First-principles data

Formula	Symmetry	Case	Functional	Remark	Result	observed
MgHg$_4$Te$_5$	#8	Ga incorporated on the Hg sublattice (site 3 of 4), 1 of 12 replaced	r2SCAN	-	a-axis length 8.095 Å; unit-cell edge length b 4.670 Å; lattice constant c 18.75 Å; mean dopant–neighbour distance over the 4 closest atoms 2.688 Å; relative change in mean atomic volume -0.343 %	-
Sc$_2$Zr$_2$O$_7$	#12	(110)-oriented surface, 5.3-Å-thick slab	mTASK	-	IP 6.70 eV	-
ScBiTe$_3$	#160	-	rVV10	-	CBM effective mass 0.85 m₀	-
Sr$_3$Al$_2$Sn$_2$	#71	-	PET-OMat-S (machine-learned potential)	-	E$_{form}$ -0.51 eV atom⁻¹	-
ZrTiSn2S8	P2/m	Sb substituting for S (next to 2 Sn and 1 Zr), 1 in 16	SOGGA11	-	DOS within ~0.4 eV of E$_F$ 0.269 states/eV per atom	-
MgZnO$_2$	#33	(100)-oriented surface, 8.5-Å-thick slab	PBEsol+D3	-	computed lowest direct band-gap energy E$_{dir}$ 2.143 eV	MgZnO2 (alloy, P63mc): band gap = 4.5 eV (film)
FeRhSe$_2$	#115	-	LDA	-	DOS within ~0.2 eV of E$_F$ 0.441 states/eV per atom; average Fermi velocity 4.006 10⁵ m/s	-
Hf$_2$TiSnS$_8$	#156	neutral S vacancy (site 4 of 8), 36-atom supercell	r²SCAN+D3(BJ)	-	average nearest-neighbor outward relaxation at the defect site 0.373 Å; maximum displacement of a host atom from its unrelaxed position 0.393 Å	-
monoclinic wolframite scandium orthoniobate	-	Ba incorporated on the Sc sublattice, 1 of 4 replaced	HSE06	-	a-axis length 4.889 Å; unit-cell edge length b 5.834 Å; lattice constant c 5.272 Å; mean dopant–neighbour distance over the 6 closest atoms 2.599 Å; relative change in mean atomic volume 8.028 %	-
Al$_{10}$As$_5$P$_3$Sb$_2$	#6	-	PBEsol	-	DOS within ~0.4 eV of E$_F$ 0.313 states/eV per atom; mixing energy relative to Al$_5$As$_4$Sb and Al$_5$P$_4$Sb in the R$\bar{3}$m structure 7.634 meV/atom	-
BaSrSbI	#160	-	PBEsol	-	mean atomic volume 41.2 Å^3/atom	-
Hf$_4$Cr$_3$C$_2$N$_5$	#160	S incorporated on the N sublattice (site 1 of 5), doped with 20% sulfur	HSE06	-	total spin moment m$_s$ of the cell 8.023 Bohr magnetons; maximum site-projected spin moment 2.737 Bohr magnetons	-
Mg$_2$MnCoNi$_4$N$_2$	#139	-	vdW-DF2	not the ground state	DOS within ~0.4 eV of E$_F$ 0.782 states/eV per atom; DOS spin polarization near E$_F$ -14.06 %; maximum site-projected spin moment 2.678 Bohr magnetons; mixing energy relative to MgCoNi$_2$N and MgMnNi$_2$N in the P4/mmm structure -0.177 meV/atom	-
NbVF$_6$	#225	neutral F interstitial, 32-atom supercell	r²SCAN-L	not the ground state	DOS within ~0.4 eV of E$_F$ 0.567 states/eV per atom; DOS spin polarization near E$_F$ -32.46 %; total spin moment m$_s$ of the cell 9 Bohr magnetons; maximum site-projected spin moment 2.523 Bohr magnetons	-
barium boride	#221	Cl incorporated on the B sublattice, doped with 4.17% chlorine	PBEsol	-	mean dopant–neighbour distance over the 5 closest atoms 2.399 Å; relative change in mean atomic volume 5.954 %	-
orthorhombic MgGeN2	Pna21	Zn substituting for Mg, 1 in 8	HSE06	-	a-axis length 5.488 Å; unit-cell edge length b 6.576 Å; lattice constant c 5.167 Å; mean dopant–neighbour distance over the 4 closest atoms 2.066 Å; relative change in mean atomic volume -0.360 %	-
Sc$_4$BiTe$_3$	#139	In incorporated on the Bi sublattice, 1 of 4 replaced	HSE06	-	DOS within ~0.4 eV of E$_F$ 0.485 states/eV per atom	-
ThCr2Si2-type RbCo$_2$Se$_2$	#139	(101)-oriented surface, 11.0-Å-thick slab	r²SCAN+rVV10	-	work function φ 4.20 eV	-
Pt$_2$SnSb$_3$	#6	-	r²SCAN+rVV10+SOC	-	DOS within ~0.4 eV of E$_F$ 0.237 states/eV per atom	-
In$_4$GaAs$_5$	#82	-	r2SCAN	-	E$_{form}$ -0.40 eV atom⁻¹	-
ZrOsAs	#157	neutral Zr antisite on the Os site, 27-atom supercell	MS-PBEl	-	DOS within ~0.4 eV of E$_F$ 0.473 states/eV per atom	-
TaPtSe$_5$	#63	2D form, 2 layers thick	LDA	-	DOS within ~0.2 eV of E$_F$ 0.247 states/eV per atom	-
Ca$_5$Ag$_2$Cd	#69	In incorporated on the Ag sublattice, 1 of 8 replaced	PBEsol	-	energy of substitution -0.14 eV	-
La3BiO6	R-3	Sr substituting for La, 1 in 12	PBEsol	-	a-axis length 10.20 Å; lattice constant c 11.79 Å; mean dopant–neighbour distance over the 6 closest atoms 2.523 Å; relative change in mean atomic volume -0.272 %	-